Calculated properties

formula; symmetry; system; functional; computed band gap [eV]; measured
Al1 In1 P2; P3m1, no. 156; on the lattice of GaAlP2; PBE0@PBE; 2.7; In0.5Al0.5P (zincblende random alloy, F-43m): smallest direct gap 2.6 eV (film, low-temperature optical absorption)